Simulation summary

Experimentally, bulk CaF2 (Fm-3m) has a band gap of 12.6 eV. According to HSE06, a fluorite CaF2(311) slab (thickness t = 8.2 Å) has a calculated band gap of 7.27 eV.
According to r2SCAN, an Ir2LaZr2(100) slab (I4/mmm) (thickness t = 9.0 Å) has a mean distance to the nearest neighbour of 2.688 Å, a distance between the film's outermost nuclei of 6.894 Å and a shortest distance between two atoms of 2.497 Å.
Measurements on O5V2 (Pmmn) find a band gap of 2.3 eV. According to HSE06, B-O5V2 (C2/c) has a calculated widest gap near the Fermi level of 2.780 eV and a calculated gap between filled and empty levels of 2.780 eV.
At the HSE12s level, the (110) surface of Mg3BN3 (P4/mmm) (4.4 Å film) (remark: doubtful: it includes the strain energy of another functional's geometry) shows a surface energy of 0.81 J/m2.
According to r²SCAN+D3(BJ), a Ga3N2P(100) slab (Imm2) (thickness t = 10.2 Å) has a surface energy of 1.25 J/m2.
At the r2SCAN level, Sb substituting for Ge (6-fold site) in EuCoGe3 (I4mm) (1 in 15) shows a substitution energy of 0.19 eV.
According to HSE06, BiGe4S4Sb3Te6 (Cm) (remark: doubtful: it includes the strain energy of another functional's geometry) has an energy of mixing from Ge2Bi2S2Te3 and Ge2Sb2S2Te3 in the R3m structure of 2.914 meV/atom.
At the r²SCAN-L level, a Ni2P3V(110) slab (Pmc2_1) (thickness t = 9.0 Å) shows a work function of 5.22 eV.
At the PBEsol level, SrPbTi6O14 (Pm) shows a volume of 12.1 Å³/atom.
According to PBEsol, a Fe dopant on a Co site (Fe(Co)) (3-fold site) in B2Co5Si (Fmmm) (substituted fraction x = 1/20) has a substitution energy of -0.02 eV.
At the HSE06 level, an AlP3Si(100) slab (Pnma) (thickness t = 11.7 Å) (remark: doubtful: the cells may differ in a second way, such as a distortion that only some of them made, so their differences needn't come from the stated change) shows a calculated smallest direct gap of 1.045 eV.
According to r²SCAN+D3(BJ)-ATM, a sheet of CdI2 (R-3m) (2 layers) has a cleavage energy of 0.17 J/m2.
At the mBEEF level, O substituting for N (next to 1 Zr) in Ba2ZrTiN4 (P4mm) (1 in 16) (remark: doubtful) shows a net spin moment of the cell of 0.193 μB and a largest spin moment on one atom of 0.032 μB.
When undoped BaZr0.5Sn0.5O3 (alloy, Pm-3m) is measured, the band gap is 4.2 eV (UV-vis diffuse reflectance at room temperature). According to r2SCAN, a Pb dopant on a Sn site (Pb(Sn)) in Ba2O6SnZr (Fm-3m) (substituted fraction x = 1/4) has a calculated widest gap near the Fermi level of 3.049 eV and a calculated gap between filled and empty levels of 3.049 eV.
At the r2SCAN level, an Ag dopant on a Ru site (Ag(Ru)) in Al3MoRu4 (I4/mmm) (substituted fraction x = 1/16) (remark: doubtful) shows a substitution energy of 1.49 eV.
At the mBEEF level, a Rh dopant on a Co site (Rh(Co)) in CaCoSi (P4/nmm) (substituted fraction x = 1/8) (remark: doubtful: it includes the strain energy of another functional's geometry) shows a substitution energy of -1.05 eV.
At the HSE06 level, a Ge dopant on an In site (Ge(In)) (site 4 of 4) in In6NP5 (Pmm2) (substituted fraction x = 1/12) shows a calculated widest gap near the Fermi level of 0.241 eV and a calculated gap between filled and empty levels of 0.000 eV.
At the LDA level, Na substituting for Ti in gamma-TiAl (P4/mmm) (1 in 16) (remark: doubtful: it includes the strain energy of another functional's geometry) shows a substitution energy of 2.21 eV.
According to r2SCAN, a Li dopant on a Ga site (Li(Ga)) in GaSc2Zn (P4/mmm) (substituted fraction x = 1/8) has a density of states within about 0.4 eV of the Fermi level of 0.628 states/eV per atom.
According to vdW-DF3-opt2, an Ag2PdY3(110) slab (P4/mmm) (thickness t = 10.0 Å) has a density of states within about 0.2 eV of the Fermi level of 0.842 states/eV per atom.
At the PBEsol level, a GdMg3(110) slab (Fm-3m) (thickness t = 7.7 Å) (remark: not the ground state) shows a spin polarisation near the Fermi level of -41.39 % and a largest spin moment on one atom of 7.182 μB.
According to MACE-MPA-0 (machine-learned potential), AlCo6Fe4Ga (C2/m) has an energy of formation of -0.18 eV/atom.
According to r2SCAN, a CaNb2O6Sr(100) slab (I-42m) (thickness t = 11.2 Å) has a surface energy of 1.37 J/m2.
According to PBEsol, a Sb dopant on a P site (Sb(P)) in AsHgP (R3m) (substituted fraction x = 1/16) (remark: doubtful) has a substitution energy of -0.03 eV.
At the HSE06 level, a CMo2(010) slab (Pnnm) (thickness t = 10.4 Å) (remark: doubtful: it includes the strain energy of another functional's geometry) shows a surface energy of 3.24 J/m2.
At the PBEsol level, a Co2YZn(11-20) slab (R3m) (thickness t = 8.0 Å) shows a net moment of 0.52 μB/atom.
In experiments on undoped FO2Ta (perovskite-type with empty A site, Pm-3m), the band gap is 4.1 eV (powder, diffuse reflectance). According to LDA, a neutral Ta monovacancy (V(Ta)) in FO2Ta (Imma) (32-atom supercell) (remark: doubtful: the moment doesn't fit the electron count, so bands are partly filled on this k-mesh) has a calculated widest gap near the Fermi level of 1.196 eV and a calculated gap between filled and empty levels of 0.000 eV.
At the PET-OMAD-S (machine-learned potential) level, the (010) surface of TiMo3 (Immm) (4.4 Å film) shows a surface energy of 2.68 J/m2.
According to r²SCAN-L, Ti6BP2 (P-62m) has a density of states within about 0.2 eV of the Fermi level of 0.353 states/eV per atom.
According to PBEsol+DMFT, a GaNiO3(110) slab (R-3) (thickness t = 8.0 Å) has a largest lasting moment of a d shell in the paramagnet of 1.033 μB and a largest instantaneous moment of a d shell of 1.354 μB.
According to PBEsol, a Pb4Se3Te(110) slab (P4/mmm) (thickness t = 9.3 Å) has an ionization energy of 4.40 eV.
According to r2SCAN, Te substituting for Se (site 1 of 3) in Sc6SbSe5 (C2/m) (1 in 20) has a substitution energy of 1.23 eV.